We ran DFT-PBEsol on γ-N5P3 [Imm2] and found that its V/N is 9.3 Å^3/atom. In experiments on it, the volume is 9.25 Å³/atom (diffraction).
When Cu2Se [Pn-3m] is calculated with DFT (LDA), the V/N is 21.9 Å^3/atom. In experiments on Cu2Se (F-43m), the volume is 16.60 Å³/atom (diffraction).